First-principles data

- Sr2Mg4Bi3Sb in Amm2, no. 38: HSE06 hybrid DFT volume 30.6 Å³/atom
- In4N2PAs in I-4, no. 82: optB88-vdW volume 21.1 Å³/atom
- MgBr2 in R-3m: r2SCAN+D3(BJ) volume 26.4 Å³/atom
- SrAgSCl in P4/nmm, no. 129, uniaxially strained by -2.4% along [001]: r2SCAN+D3(BJ)-ATM volume 22.5 Å³/atom
- Ag2CdPbO4 in I-42m, no. 121: DFT (PBEsol) volume 16.7 Å³/atom
- ordered Ga0.25Sc0.25In0.5N in Cm, no. 8: DFT (PBEsol) volume 11.5 Å³/atom
- anatase-type ZrO2, under biaxial strain of +2.4% in the (110) plane: rigid-ion Morse (force field) volume 14.6 Å³/atom [experimental value: unstrained ZrO2 (P21/c): volume = 11.72 Å³/atom (diffraction)]
- SrInSnH in P3m1, no. 156: HSE06 hybrid DFT volume 24.8 Å³/atom
- MoO3 in P6_3, no. 173: DFT-LDA volume 11.7 Å³/atom [experimental value: MoO3 (Pnma): volume = 12.68 Å³/atom (293 K, diffraction)]
- Be2Zn3STe4 in R3m, no. 160: DFT (PBEsol) volume 24.0 Å³/atom
- TaW2 in Fd-3m, no. 227: HSE06 hybrid DFT volume 17.2 Å³/atom
- L12 VRh3, uniaxially strained by +1.5% along [111]: OFR2 volume 13.4 Å³/atom [experimental value: unstrained VRh3 (Pm-3m): volume = 13.66 Å³/atom (diffraction)]
- ScAgS2 in P-42_1m, no. 113: DFT (PBEsol) volume 18.5 Å³/atom
- Rb2CaCl2Br2 in I4/mmm, no. 139: DFT (PBEsol) volume 34.2 Å³/atom
- MgZr3O in Pm-3m, no. 221: HSE06 hybrid DFT volume 18.1 Å³/atom
- SrRhGa in P4/nmm, no. 129, under biaxial strain of -0.75% in the (001) plane: OFR2 volume 23.1 Å³/atom
- ordered Rb0.5K0.5Sr0.75Ca0.25As in Fmm2, no. 42: r2SCAN+D3(BJ) volume 36.9 Å³/atom
- InAl4GaN6 in Cm, no. 8: r2SCAN+D3(BJ) volume 11.2 Å³/atom
- YAgS2 in P-42_1m, no. 113: r2SCAN meta-GGA volume 21.9 Å³/atom
- Zr2VCrGe2 in Immm, no. 71: r2SCAN meta-GGA (remark: doubtful: the cells may be in different spin or electronic states, so their differences needn't come from the stated change) volume 17.2 Å³/atom
- BaCu2S2 in P-3m1, no. 164: DFT (PBEsol) volume 19.2 Å³/atom [experimental value: BaCu2S2 (Pnma): volume = 19.51 Å³/atom (diffraction)]
- NaRa2O6I in Fm-3m, no. 225: HSE06 hybrid DFT volume 15.3 Å³/atom
- BaAu3 in R-3m, no. 166: HSE06 hybrid DFT volume 26.7 Å³/atom
- MgScAuCu in F-43m, no. 216: BEEF-vdW volume 18.0 Å³/atom